Calculated properties

Formula  Symmetry  System  Method  Remark  Result  experimental value
Ge2Si3Sn  P3m1  +3.6% biaxial strain in (0001), no Poisson relaxation  PET-OMat-S (machine-learned potential)  -  lowest Γ-point phonon frequency excluding acoustic modes (imaginary reported as negative) 55.03 cm⁻¹  -
W2B (ditungsten boride)  I4/mcm  -1% (001) biaxial strain  PET-OMat-S (machine-learned potential)  -  V/N 12 Å³ per atom  unstrained W2B (I4/mcm): volume 12.26 Å³/atom (diffraction)
Pt (platinum)  -  -  DFT (PBEsol)  -  compression modulus 285 GPa  bulk modulus 275.3 GPa
Al2TaNbS8  C2  +3% biaxial strain in the (001) plane  HSE06@PBE  -  calculated band gap 2.7 eV  -
Si2CGe  R3m  -1.5% uniaxial strain along [0001]  r²SCAN+rVV10  -  D(EF) 0.156 states/eV per atom; avg. Fermi velocity vF 6.256 10⁵ m/s; energy relative to the unstrained structure 2.579 meV/atom; σ_uniaxial (tensile > 0) -3.951 GPa  -
Ge5SiN8  Pm  +2.25% uniaxial strain along [010]  DFT (PBE)  -  calculated band gap 2.1 eV  -
TaNbC2  Pmmn  -  DFT (r2SCAN)  -  formation energy per atom -0.7 eV/atom  -
RuCo  R-3m  -  DFT (r2SCAN)  not the ground state  density of electronic states g(E) within roughly 0.2 eV on either side of the Fermi level 1.274 states/eV per atom; avg. Fermi velocity vF 4.063 10⁵ m/s; spin polarization around the Fermi energy -14.30 %; largest local spin magnetic moment μ_spin 1.806 Bohr magnetons  -
Ge2SSe  -  two-dimensional crystal  DFT (PBE)  -  calculated band gap 1.1 eV  -
PbGe3S2Se2  Imm2  -  rev-vdW-DF2  -  crystal density 5.710 g/cm3; average nearest-neighbor distance 2.623 angstrom; unit-cell parameter a 5.677 angstrom; lattice parameter b 5.718 angstrom; lattice parameter c 11.59 angstrom; ⟨dNN⟩ (Pb site, 6-fold coordination) 2.943 angstrom  -
BIn4Sb5  Cm  -  DFT (PBE)  -  formation energy per atom 0.1 eV/atom  -
SnGeSe2  -  sheet, +0.8% uniaxial strain in its plane, at right angles to a shortest lattice vector  DFT (PBEsol)  -  unit-cell parameter a 4.055 angstrom; lattice parameter b 4.267 angstrom; average nearest-neighbor distance 2.600 angstrom; vertical distance between the top and bottom atoms 2.671 angstrom; shortest Se–neighbor distance in the first coordination shell 2.518 angstrom; longest Se bond length in the first coordination shell 3.061 angstrom  -
Ga3NPAs  P3m1  +2.4% biaxial strain in the (11-20) plane  PET-OMat-S (machine-learned potential)  -  V/N 19 Å³ per atom  -
Co3Pd2RuSi3  Amm2  [001]–[100] shear strain: +0.75%  DFT (r2SCAN)  -  net magnetic moment μ 0.4 Bohr magnetons per atom  -
CoCu  P-6m2  -  DFT (r2SCAN)  doubtful: it includes the strain energy of another functional's geometry  formation energy per atom 0.1 eV/atom  -
Na6Sb2Zn  C2/m  -  optB88-vdW  -  V/N 28 Å³ per atom  -
HgPbSeTe  P3m1  -  hybrid DFT (HSE06)  -  calculated band gap 0.4 eV  -
Fe9NiPdPt  Amm2  -3% (100) biaxial strain  EAM (force field)  -  V/N 12 Å³ per atom  -
Br6Mg2Sn  -  two-dimensional crystal  DFT (LDA)  -  IP 6.7 eV  -
AlGa5P6  P31m  -  DFT (PBEsol)  -  V/N 20 Å³ per atom  -
SiO2  P6322  -1.2% biaxial strain in the (0001) plane  DFT (PBEsol)  -  reciprocal of the direction-averaged inverse hole effective mass 1.681 mₑ; energy relative to the unstrained structure 0.972 meV/atom; average in-plane stress (tensile positive) -0.705 GPa  -
HfS8Zr3  P1  -0.8% axial strain in the [100] direction  DFT (PBE)  -  calculated band gap 0.7 eV  -
GaIn3P4  P-43m  -2% (001) biaxial strain  PW91  -  calculated band gap 0.9 eV  In0.75Ga0.25P (P63mc): band gap 1.6 eV (nanostructure, 10 K, photoluminescence assigned to band-to-band emission)
BaSe (barium selenide)  Fm-3m  at the lattice parameters of BaTe  HSE06@PBE  -  calculated lowest direct bandgap 3.045 eV  unstrained BaSe (NaCl structure, Fm-3m): smallest direct gap 3.66 eV (2 K, at X)
Ba2O6TiZr  Pmm2  +2% (001) biaxial strain  DFT (PBE)  -  longest Ti bond length in the first coordination shell 2.117 angstrom; strain along the (001) plane normal -1.459 %  -
Bi2I2SbV  P-6m2  at the lattice parameters of SbTaBi2I2  DFT (LDA)  -  calculated band gap 0.0 eV  -
B4Co5Fe3  Amm2  +2% axial strain in the [010] direction  DFT (PBE)  -  longest Fe bond length in the first coordination shell 2.740 angstrom; avg. transverse strain εT -0.632 %  -
GeSi  Pmma  -3% (010) biaxial strain  DFT (PBEsol)  -  unit-cell parameter a 3.810 angstrom; lattice parameter b 4.013 angstrom; lattice parameter c 5.381 angstrom; crystal density 4.066 g/cm3; average nearest-neighbor distance 2.356 angstrom; shortest Ge–neighbor distance in the first coordination shell 2.389 angstrom  -
Bi4O4SeTe  C2/m  -  DFT (PBE)  -  V/N 20 Å³ per atom  -
HgSiSb2  R3m  at 1.5 GPa  DFT (PBE)  -  volume change -3.289 %  -
KMnP  P4/nmm  +3% biaxial strain in (001), no Poisson relaxation  DFT (PBE)  not the ground state  average nearest-neighbor distance 2.639 angstrom; shortest Mn–neighbor distance in the first coordination shell 2.289 angstrom; longest Mn bond length in the first coordination shell 2.289 angstrom  -
PbSe2Zn  -  two-dimensional crystal, +3% in-plane biaxial strain  PET-OMat-S+D3(BJ) (machine-learned potential)  -  energy relative to the unstrained structure 14.03 meV/atom; mean normal membrane stress (tension positive) 2.030 N/m  -